With DFT-LDA, we obtain for Cu a mean atomic volume of 10.9 A^3/atom. As measured, it has a volume of 11.81 Å³/atom (diffraction).